{"formula": "Y3Ni3Sb4", "sg": "I-43d, No. 220", "xc": "PBE", "maximum atom-resolved spin moment [Bohr magnetons]": 0.000}
{"formula": "manganese phosphorus trisulfide", "sg": "C2/m, No. 12", "case": "under biaxial strain of +1% in the (001) plane", "xc": "LDA+U", "maximum atom-resolved spin moment [Bohr magnetons]": 4.384, "expt.": "unstrained MnPS3 (C2/m): ordered moment = 4.43 μB (for Mn, by neutron diffraction)"}
{"formula": "Ni20B6Sn3", "sg": "Fm-3m, No. 225", "case": "ε_[111] = +1.5%, uniaxial", "xc": "r2SCAN", "maximum atom-resolved spin moment [Bohr magnetons]": 0.059, "ΔE vs. the undeformed cell [meV per atom]": 1.662, "σ (uniaxial, tension positive) [GPa]": 3.492}
{"formula": "Ag2CoInF7", "sg": "Imma, No. 74", "xc": "PBE+U", "maximum atom-resolved spin moment [Bohr magnetons]": 2.800}
{"formula": "Gd2GaAlO6", "sg": "C2/m", "xc": "PBEsol", "maximum atom-resolved spin moment [Bohr magnetons]": 6.778}
{"formula": "RbCd3CoF9", "sg": "Cc, No. 9", "xc": "r2SCAN", "maximum atom-resolved spin moment [Bohr magnetons]": 2.780}
{"formula": "AuCrO2", "sg": "R-3m, No. 166", "xc": "PBEsol", "remark": "not the ground state", "maximum atom-resolved spin moment [Bohr magnetons]": 2.806}
{"formula": "YBi3Cr4O14", "sg": "R-3m, No. 166", "xc": "r2SCAN", "maximum atom-resolved spin moment [Bohr magnetons]": 2.420}
{"formula": "VCrBr6", "case": "sheet", "xc": "HSE06", "maximum atom-resolved spin moment [Bohr magnetons]": 3.097}
{"formula": "Cd4MnS5", "sg": "R3m, No. 160", "case": "under biaxial strain of -2% in the (0001) plane", "xc": "LDA", "maximum atom-resolved spin moment [Bohr magnetons]": 3.959, "ΔE vs. the undeformed cell [meV per atom]": 6.369, "avg. in-plane stress (+ = tension) [GPa]": -2.136}
{"formula": "Sr3VMnO8", "sg": "R3m, No. 160", "case": "under biaxial strain of +3% in the (0001) plane", "xc": "PBEsol", "maximum atom-resolved spin moment [Bohr magnetons]": 1.583, "ΔE vs. the undeformed cell [meV per atom]": 8.953, "avg. in-plane stress (+ = tension) [GPa]": 3.555}
{"formula": "manganese chromite", "sg": "F-43m, No. 216", "case": "cell parameters taken from MnAl2O4", "xc": "PBEsol", "maximum atom-resolved spin moment [Bohr magnetons]": 4.251}